Si4GeC3 (P3m1, No. 156) / DFT-LDA / density: 3.614 g/cm³ / mean distance to the nearest neighbour: 1.933 Å / lattice constant a: 3.007 Å / lattice constant c: 12.96 Å / mean distance from C to its 4 nearest neighbours: 1.858 Å / mean distance from Ge to its 4 nearest neighbours: 2.875 Å
ordered In0.25Al0.5Ga0.25As0.75Sb0.25 (Cm, No. 8) / DFT (PBEsol) / density: 4.749 g/cm³ / mean distance to the nearest neighbour: 2.500 Å / lattice constant a: 13.82 Å / lattice constant b: 4.170 Å / lattice constant c: 7.206 Å / β of the conventional cell: 99.79 °
ordered Mo0.25W0.75O2 (P-6m2, No. 187) / PBE+D3(BJ) / density: 9.287 g/cm³ / mean distance to the nearest neighbour: 2.047 Å / lattice constant a: 2.827 Å / lattice constant c: 20.04 Å / mean distance from W to its 6 nearest neighbours: 2.050 Å / mean distance from Mo to its 6 nearest neighbours: 2.039 Å
La3TeS2 (I4/mmm, No. 139) / r2SCAN meta-GGA / density: 5.885 g/cm³ / mean distance to the nearest neighbour: 2.951 Å / lattice constant a: 4.339 Å / lattice constant c: 18.24 Å / mean distance from Te to its 6 nearest neighbours: 3.111 Å / mean distance from S to its 6 nearest neighbours: 3.036 Å
Ga3Sc2AlPN5 (P3, No. 143) / DFT (PBEsol) / density: 4.464 g/cm³ / mean distance to the nearest neighbour: 1.993 Å / lattice constant a: 5.869 Å / lattice constant c: 5.325 Å / mean distance from N to its 4 nearest neighbours: 2.000 Å / mean distance from P to its 4 nearest neighbours: 2.420 Å
NbTiO4 (Cm, No. 8) / r2SCAN meta-GGA / density: 4.477 g/cm³ / mean distance to the nearest neighbour: 1.906 Å / lattice constant a: 12.01 Å / lattice constant b: 3.967 Å / lattice constant c: 6.632 Å / β of the conventional cell: 106.0 °
Co4Si3Ge (R3) / DFT (PBE) / density: 7.239 g/cm³ / mean distance to the nearest neighbour: 2.331 Å / lattice constant a: 6.323 Å / lattice constant c: 7.803 Å / mean distance from Si to its 13 nearest neighbours: 2.571 Å / mean distance from Ge to its 13 nearest neighbours: 2.588 Å
ordered Hf0.5Zr0.5Ge0.5Si0.5O4 (Pm, No. 6) / DFT (PBEsol) / density: 6.510 g/cm³ / mean distance to the nearest neighbour: 1.901 Å / lattice constant a: 4.536 Å / lattice constant b: 3.040 Å / lattice constant c: 9.222 Å / β of the conventional cell: 90.52 °
ScIn2GaAl2N6 (Cm, No. 8) / r2SCAN meta-GGA / density: 5.192 g/cm³ / mean distance to the nearest neighbour: 1.968 Å / lattice constant a: 12.09 Å / lattice constant b: 3.327 Å / lattice constant c: 7.902 Å / β of the conventional cell: 104.0 °
Cu6Te2SSe3 (P3m1, No. 156) / DFT (PBEsol) / density: 6.245 g/cm³ / mean distance to the nearest neighbour: 2.379 Å / lattice constant a: 3.960 Å / lattice constant c: 17.72 Å / mean distance from S to its 4 nearest neighbours: 2.360 Å / mean distance from Te to its 4 nearest neighbours: 2.494 Å
Ga4AlP4N (Cm, No. 8) / DFT (PBE) / density: 3.928 g/cm³ / mean distance to the nearest neighbour: 2.224 Å / lattice constant a: 19.62 Å / lattice constant b: 3.765 Å / lattice constant c: 5.271 Å / β of the conventional cell: 105.6 °
B-Ta2O5 (C2/c) / DFT (PBEsol) / density: 8.760 g/cm³ / mean distance to the nearest neighbour: 1.893 Å / lattice constant a: 12.82 Å / lattice constant b: 4.869 Å / lattice constant c: 5.525 Å / β of the conventional cell: 103.7 °; vs expt.: a = 12.785, b = 4.854, c = 5.528 Å (X-ray powder diffraction, on the paper's own axes); Ta2O5 (phase not stated): density 8.2 g/cm³ (printed as specific gravity)